| Formula | Space group | Functional | Remark | Net magnetic moment [μB/atom] | expt. |
|---|---|---|---|---|---|
| Ba3Y4O9 | R32 | r2SCAN | - | 0.00 | - |
| NbTeBr3 | P2/c, monoclinic | r2SCAN+rVV10 | - | 0.00 | - |
| CoCs3Br5 | I4/mcm, tetragonal | r2SCAN+rVV10 | the magnetic order is undecided | 0.33 | - |
| LuTh5Bi3 | I4/mmm | r2SCAN+rVV10 | - | 0.00 | - |
| Ta2Ca3O8 | P1, triclinic | r2SCAN | - | 0.00 | - |
| BeRbSbF6 | P2_1, monoclinic | r2SCAN | - | 0.00 | - |
| CdGeN2 | I-42d, tetragonal | PBEsol | - | 0.00 | - |
| Ag3F8 | P-1, triclinic | HSE06 | - | 0.00 | - |
| TaYBa2O6 | I4/m, tetragonal | r2SCAN | - | 0.00 | - |
| LaRb2S2 | R-3m, rhombohedral | r2SCAN+rVV10 | - | 0.00 | - |
| YNaSiS4 | Ama2, orthorhombic | HSEsol | - | 0.00 | - |
| FeMnLaBaO6 | F-43m, cubic | r2SCAN | - | 0.80 | - |
| K3Te7 | Cmmm, orthorhombic | PBEsol | - | 0.00 | - |
| ScZrGe | Pnma | r2SCAN | - | 0.00 | - |
| Cu8Cs3Se6 | C2/m, monoclinic | r2SCAN | - | 0.00 | - |
| NaEr(PO4)F | C2/m | r2SCAN | 4f moments left out | 0.00 | - |
| YBO3 | R-3c | PBE | - | 0.00 | - |
| Hf2HgSrO6 | R32, rhombohedral | PBE | - | 0.00 | - |
| AlSbO3 | R-3, rhombohedral | PBE | - | 0.00 | - |
| ReMnBa2O6 | R-3m, rhombohedral | PBE+U | - | 0.40 | ReMnBa2O6 (Fm-3m): saturation moment per atom 0.391 μB |
| CaAl2Si2-type Cd2BaAs2 | P-3m1, trigonal | HSE06 | - | 0.00 | - |
| CoF4 | P2_1/c, monoclinic | r2SCAN | the magnetic order is undecided | 0.00 | - |
| Al3Cu5Li12 | Pmm2, orthorhombic | PBE | - | 0.00 | - |
| SnCdNiLa6 | Immm, orthorhombic | r2SCAN | - | 0.00 | - |